Calculated properties

When Zr$_2$HfN$_3$ (Immm) is calculated with DFT-PBEsol, the average volume per atom is 11.6 Å3/atom.
When Lu$_2$CuNaO$_4$ (I-4m2) is calculated with AM05, the average volume per atom is 12.6 Å3/atom.
When Sr2HfNbO6 (P4/mmm) is calculated with SevenNet-0 (machine-learned potential), the average volume per atom is 14.0 Å3/atom.
We ran Tersoff (force field) on SiGe (Pmma) and found that its average volume per atom is 21.3 Å3/atom.
When TiZrN$_2$ (C2/m) is calculated with MACE-MPA-0 (machine-learned potential), the average volume per atom is 11.0 Å3/atom.
We ran PET-OMat-S (machine-learned potential) on BaAgBi (P63/mmc) (at 1 GPa) and found that its average volume per atom is 33.1 Å3/atom. Measurements on BaAgBi (P63/mmc) at ambient pressure find a volume of 32.39 Å³/atom (diffraction).
We ran DFT (LDA) on InAlSc$_8$N$_{10}$ (P2/m) and found that its average volume per atom is 10.8 Å3/atom.
We ran DFT (LDA) on Mg2CdHg2Te5 (I-4m2) (-1.5% biaxial strain in the (110) plane) and found that its average volume per atom is 32.7 Å3/atom.
When HfTi$_2$CN$_2$ (I4mm) ((001) plane strained biaxially by +2.4%) is calculated with PET-MAD-S 1.6 (machine-learned potential), the average volume per atom is 11.0 Å3/atom.
We ran PBE+D3(BJ) on SbInSe2Te (R3m) and found that its average volume per atom is 27.5 Å3/atom.
When PtSi (Fm-3m) (pressurized to 12 GPa) is calculated with DFT (LDA), the average volume per atom is 14.6 Å3/atom. In the lab, PtSi (Pnma) at ambient pressure shows a volume of 14.95 Å³/atom (diffraction).
When Ti$_2$LaNaO$_6$ (P4/mmm) is calculated with MACE-MPA-0 (machine-learned potential), the average volume per atom is 12.0 Å3/atom.
When GaSr$_6$P$_5$ (P6$_3$/mcm) is calculated with PET-OMAD-S (machine-learned potential), the average volume per atom is 31.0 Å3/atom.
We ran DFT-PBE on MoCd$_2$C$_2$ (Imm2) and found that its average volume per atom is 19.3 Å3/atom.
When Bi$_6$TeSe$_5$ (P3m1) ((0001) plane strained biaxially by -0.5%) is calculated with PET-OMAD-S+D3(BJ) (machine-learned potential), the average volume per atom is 28.0 Å3/atom.
When Pb$_2$In$_3$Mn$_2$ (Pnma) is calculated with DFT-PBE, the average volume per atom is 23.9 Å3/atom.